crystal  symmetry  case  method  result  measured
NiTa2O6  P42/mnm  -  r2SCAN+rVV10  largest spin moment on one atom 1.692 μB  ordered moment = 1.93 μB (for Ni, at 2 K, by neutron diffraction, on a powder)
NbMnPt₁₄  P4/mmm, no. 123  neutral Pt vacancy (site 3 of 5), 32-atom simulation cell, with respect to the elemental phases  PBEsol  defect formation energy 1.94 eV  -
Cu₅NiSe₈  F4̄3m, no. 216  -  r²SCAN  density of states within about 0.4 eV of the Fermi level 0.774 states/eV per atom  -
InAl3As4  P3m1  (11-20) surface, 10.2 Å film  N12-SX  electron affinity 3.51 eV  -